SCAN+rVV10 predicts that MgNiZn (Imma, no. 74) (at the lattice parameters of MgIrZn) has a calculated E_g of 0.00 eV.

rSCAN gives Cs2AuAs (Cmcm, no. 63) (at a pressure of 6 GPa) a calculated E_g of 0.73 eV.

r²SCAN gives Sr2Ru4Si3Ge (Amm2, no. 38) a calculated E_g of 0.00 eV.

r²SCAN predicts that TaTiHf2Nb2Si4 (P2/m, no. 10) has a calculated E_g of 0.00 eV.

LDA gives Cu3Sn (P63/mmc) (+3% biaxial strain in the (11-20) plane) a calculated E_g of 0.00 eV. Measurements on unstrained Cu3Sn (Cmcm) find a band gap of 0 eV (metallic, no gap).

HSE predicts that KAg2PO4 (I-42m) has a calculated E_g of 2.51 eV.

BEEF-vdW predicts that RuPt3 (Pm-3m, no. 221) has a calculated E_g of 0.00 eV.

HSE gives MgSn3O4 (I4mm, no. 107) a calculated E_g of 1.93 eV.

B1WC gives YSi2TaO8 (I-4m2, no. 119) a calculated E_g of 4.88 eV.

HSEsol gives Al4AsS3 (I4/mmm) (+1.2% uniaxial strain along [001]) a calculated E_g of 0.00 eV.

DD-RSH-CAM gives Cs2Ga2BrCl5 (P1, no. 1) a calculated E_g of 6.76 eV.

M06-SX gives Fr2CuAgO4 (Amm2, no. 38) a calculated E_g of 3.38 eV.

GLLB-SC gives MgZnO2 (R3m, no. 160) (at a pressure of 6 GPa) a calculated E_g of 3.99 eV. Measurements on Mg0.5Zn0.5O (alloy) find a band gap of 4.5 eV (film, metastable solid solution).

GGA-PBEsol gives RbNaZnS2 (C2/c) (on the lattice of CsNaZnS2) a calculated E_g of 2.14 eV.

r²SCAN predicts that Hf3TaRh2 (P4/mmm, no. 123) has a calculated E_g of 0.00 eV.

HSE predicts that CsHPo (Amm2, no. 38) has a calculated E_g of 0.00 eV.

HSE gives NaAgS (P4/nmm) a calculated E_g of 1.28 eV.

HSEsol gives Pb2GeSn (Pmm2) (at 3 GPa) a calculated E_g of 0.00 eV.

mBEEF gives Nb7Au (P4/mmm) a calculated E_g of 0.00 eV.

r2SCAN+SOC predicts that MgZrIrCu (F-43m, no. 216) has a calculated E_g of 0.00 eV.

GGA-PBEsol gives La2PdZn (Amm2, no. 38) a calculated E_g of 0.00 eV.

HSE12 gives orthorhombic ruthenium diboride ((010) plane strained biaxially by +1%, remaining dimensions unchanged) a calculated E_g of 0.00 eV. In the lab, unstrained RuB2 (Pmmn) shows a band gap of 0 eV (a metal, no gap).

r²SCAN predicts that zinc-blende ZnSe (F-43m, no. 216) (uniaxial strain ∥ [110]: +2.25%, transverse dimensions constant) has a calculated E_g of 1.72 eV. When unstrained ZnSe (F-43m) is measured, the band gap is 2.6 eV (0 K).

rSCAN predicts that Sn2Si3C3 (Pm, no. 6) ((100) in-plane biaxial strain of +0.5%) has a calculated E_g of 0.00 eV.